Q: What does r²SCAN give for Y$_{4}$RhSn$_{4}$ in C2/m, no. 12?
A: The shear modulus μ is 40 GPa and the elastic modulus is 102 GPa.

Task: estimate the r²SCAN result for a neutral Na vacancy in NaAg2Te2 in P-3m1.
Answer: vacancy-induced change in total magnetic moment 0.00 μB

Q: What does r²SCAN give for fluorite-type LuH2 in Fm-3m?
A: The net magnetization is 0.00 μ_B/atom.

Task: estimate the the study of adsorption in HSE06+D4 (starting from r2SCAN's structures) result for a (11$\bar{2}$0) slab of B$_{17}$N$_{15}$ in R3m, no. 160 (slab: large).
Answer: adsorption energy of hydrogen from HSE06 with the D4 dispersion correction 0.03 eV

Q: What does a calculation of Ce³⁺'s light (PBEsol ΔSCF and a learned potential's force constants) give for Cs$_{2}$CaH$_{2}$F$_{2}$ in I4/mmm, no. 139?
A: The spectral width of each of the two Ce³⁺ luminescence bands at T = 300 K is 260 meV.

Q: What does HSE06 give for MgNi$_{7}$Sn$_{4}$O$_{16}$ in R$\bar{3}$m, no. 166?
A: The calculated electronic band gap is 2.44 eV.

Q: What does HSE06 give for double perovskite Sr$_{2}$AlTaO$_{6}$ in Fm$\bar{3}$m, no. 225?
A: The formation enthalpy is -3.17 eV per atom.

Q: What does r²SCAN give for Sn$_{2}$Nb$_{2}$O$_{7}$ in C2/c, no. 15?
A: The volume is 15.3 Å³/atom.

Task: estimate the r²SCAN result for In$_{8}$Ga$_{6}$O$_{21}$ in P6$_{3}$/m, no. 176.
Answer: density ρ 6.75 g cm⁻³, E$_{compound}$ − E$_{competing}$ phases 11 meV per atom and cohesive energy E$_{c}$ 4.68 eV per atom

Q: What does OFR2 give for IrPt6ZnSi4 in P-43m?
A: The calculated electronic band gap is 0.00 eV.

Q: What does r²SCAN give for Ti$_{4}$Fe$_{7}$Si in P$\bar{3}$m1, no. 164?
A: The volume is 13.2 Å³/atom.

Task: estimate the r²SCAN result for Sc$_{3}$Ti$_{3}$C$_{4}$ in Cm, no. 8.
Answer: bulk elastic modulus 141 GPa

Task: estimate the r²SCAN result for YTa(BF$_{4}$)$_{2}$F$_{6}$ in P422, no. 89.
Answer: volume 17.1 Å³/atom

Q: What does PBEsol give for Co21Ge2C6 in Fm-3m?
A: The bulk elastic modulus is 295 GPa.

Q: What does r²SCAN give for Mo$_{24}$N$_{13}$ in Pm, no. 6?
A: The shear modulus μ is 149 GPa and the elastic modulus is 387 GPa.

Task: estimate the r²SCAN result for CoNiSi$_{4}$ in P4/mmm, no. 123.
Answer: volume 12.6 Å³/atom